Computed values

- Hf3Cu2In2Se8 (#2), Te_Se (site 3 of 4), 1 in every 16 substituted: PBEsol lattice constant a 3.754 Å, lattice parameter b 7.387 Å, unit-cell parameter c 13.15 Å, doped-site bond distance d_avg, averaged over the 3 nearest neighbours 2.788 Å, volumetric strain based on volume per atom 1.116 %
- MoW2Nb(110) surface (#225), t_film = 9.0 Å: HSEsol+SOC work function 4.79 eV
- Al4Pd3PtLa2 (#115), Ga_Al (site 2 of 3), 1 in every 16 substituted: r2SCAN-L DOS within ~0.4 eV of E_F 0.719 states/eV per atom
- SnRuCe(010) surface (#12), t_film = 9.5 Å: HSE06 (remark: doubtful: it includes the strain energy of another functional's geometry) γ_surf 1.20 J/m2
- Sc3P2Bi (#194), Hf_Sc (3-fold site), 1 in every 18 substituted: r2SCAN+D3(BJ)+SOC DOS within ~0.4 eV of E_F 0.380 states/eV per atom
- Zn2ScSbO6 (#146), V_Zn^0 (site 2 of 2), calculated in a cell of 40 atoms: RS-DDH calculated largest eigenvalue gap in the neighborhood of the Fermi level 3.862 eV, net spin magnetization integrated over the cell 2 μB, maximum spin magnetic moment on a single atom 0.260 μB
- CrSeBr (#59), two-dimensional crystal, layer number N = 1: HSE06 VBM depth below vacuum 6.69 eV
- Al3PtCa2 (#166), Mg_Ca, 25% Mg substitution: LDA DOS within ~0.4 eV of E_F 0.438 states/eV per atom
- WMo2ReB8 (#6): LDA (remark: doubtful: it includes the strain energy of another functional's geometry) ΔH_f -0.39 eV per atom
- Li3Ta3O8N (P1), far pair: HSE06 lattice constant a 6.664 Å, lattice parameter b 7.518 Å, unit-cell parameter c 8.331 Å, minimum distance between the two nitrogen atoms 4.034 Å
- Rh2BaP2 (#139): r2SCAN lattice constant a 3.938 Å, unit-cell parameter c 12.79 Å [experiment: a = 3.939, c = 12.576 Å (ThCr2Si2-type tetragonal, ceramic, 300 K, powder XRD)]
- RuCs4O4(001) surface (#87), t_film = 8.8 Å: HSEsol (remark: not the ground state) CBM depth below vacuum 1.16 eV